First-principles data

| Compound | Space group | Functional | Atomic volume [Å³ per atom] | experiment |
|---|---|---|---|---|
| Zr3Ta2N6 | R-3m | DFT (r2SCAN) | 12.2 | - |
| Ni17AgSn4Se4 | P4mm | DFT (r2SCAN) | 14.0 | - |
| trippkeite CuAs2O4 | - | r2SCAN+U+rVV10 | 14.4 | volume 14.65 Å³/atom (diffraction) |
| K4Li3Tl2Ga3F18 | P-3m1 | DFT (r2SCAN) | 13.2 | - |
| MgRuSn | Cmcm | DFT (r2SCAN) | 17.6 | - |
| Li6CaTe4 | P42/nmc | optB86b-vdW | 27.0 | - |
| Sr13Nd3Al8Ta8O48 | F-43m | DFT (r2SCAN) | 11.8 | - |
| Sc2WO6 | P42/mnm | DFT (r2SCAN) | 11.7 | - |
| Ir2Sn3Ge | R-3m | DFT (r2SCAN) | 20.5 | - |
| SnGeTeS | R3m | r2SCAN+rVV10 | 26.3 | - |
| TaWTe2S2 | R-3m | optB86b-vdW | 22.0 | - |
| MnW18S35 | P3m1 | r2SCAN+rVV10 | 17.9 | - |
| ZnInGaO4 | R3m | DFT (r2SCAN) | 11.6 | - |
| ZrSnO3 | P21/c | DFT (r2SCAN) | 15.9 | - |
| Cu2MgTiO4 | C2/m | hybrid DFT (HSE06) | 11.4 | - |
| Lu2Mn2B7C | Pmc21 | DFT (r2SCAN) | 9.1 | - |
| LiCuSc2Se4 | P21/m | DFT (r2SCAN) | 21.1 | - |
| Cs2RbPd3In5 | P-3m1 | r2SCAN+rVV10 | 38.9 | - |
| cubic Rb2Te | - | r2SCAN+rVV10 | 51.0 | - |
| HfPd3 | I4/mmm | DFT (r2SCAN) | 15.9 | HfPd3 (P63/mmc): volume 15.57 Å³/atom (diffraction) |
| Ta2VSe2S4 | Cm | r2SCAN+rVV10 | 20.2 | - |
| Ti2W3N5 | Ama2 | DFT-PBEsol | 9.7 | - |
| HgF2·H2O | P21 | r2SCAN+rVV10 | 10.3 | - |
| Co2Pd2Pt | P4/mmm | DFT (r2SCAN) | 13.6 | - |
| Mg9Al2P8 | Cc | DFT (r2SCAN) | 21.7 | - |
| Sc3Hf4Co6 | P4/m | DFT (r2SCAN) | 16.3 | - |
| Cu2NiIn | Cmcm | DFT (r2SCAN) | 13.3 | - |
| Sn(OH)F3 | P21/m | r2SCAN+rVV10 | 11.9 | - |
| BiAlF6 | R-3 | DFT (r2SCAN) | 10.9 | - |
| cubic Hf3N4 | I-43d | DFT (r2SCAN) | 10.7 | volume 10.75 Å³/atom (diffraction) |
| CuReO4 | P21/c | r2SCAN+U | 11.9 | - |
| Sc6Al4N3 | C2/m | DFT (r2SCAN) | 15.5 | - |